* NaZnN [P42/mmc]: r²SCAN average volume per atom 14.9 Å³ per atom
* La$_2$BeO$_4$ [P2$_1$/c, no. 14]: r²SCAN average volume per atom 12.8 Å³ per atom
* NaYTe$_2$ [R$\bar{3}$m, no. 166]: r2SCAN+rVV10 average volume per atom 31.1 Å³ per atom
* CaPd2Zn2 [I4/mmm]: r²SCAN average volume per atom 18.6 Å³ per atom
* LaPd [Cmcm, no. 63]: r²SCAN average volume per atom 25.6 Å³ per atom
* Li$_5$AsS$_4$Cl$_2$ [Amm2, no. 38]: r²SCAN average volume per atom 19.1 Å³ per atom
* LaLuCCl$_2$ [P3m1, no. 156]: r2SCAN+D4 average volume per atom 23.2 Å³ per atom
* MnFe$_2$ [I4/mmm, no. 139]: r²SCAN average volume per atom 12.2 Å³ per atom
* MgGa2S4 [I-4]: r²SCAN average volume per atom 22.2 Å³ per atom [experiment: MgGa2S4 (C2/c): volume 20.81 Å³/atom (diffraction)]
* Tl$_3$BaInI$_6$ [Cmc2$_1$, no. 36]: r2SCAN+rVV10 average volume per atom 42.4 Å³ per atom
* Rb$_3$RhF$_6$ [Fm$\bar{3}$m, no. 225]: r2SCAN+rVV10 average volume per atom 18.6 Å³ per atom
* SnSi$_4$ [Pnma, no. 62]: HSE06+D3 average volume per atom 21.9 Å³ per atom
* Ca2ZnWN4 [I-4]: r²SCAN average volume per atom 15.0 Å³ per atom
* CsPd$_5$TlTe$_2$ [P4/mmm, no. 123]: r2SCAN+rVV10 average volume per atom 23.0 Å³ per atom
* Au$_3$InSb$_2$ [Cmcm, no. 63]: r2SCAN+rVV10 average volume per atom 22.9 Å³ per atom
* PdHBr [P3m1, no. 156]: r2SCAN+rVV10 average volume per atom 17.6 Å³ per atom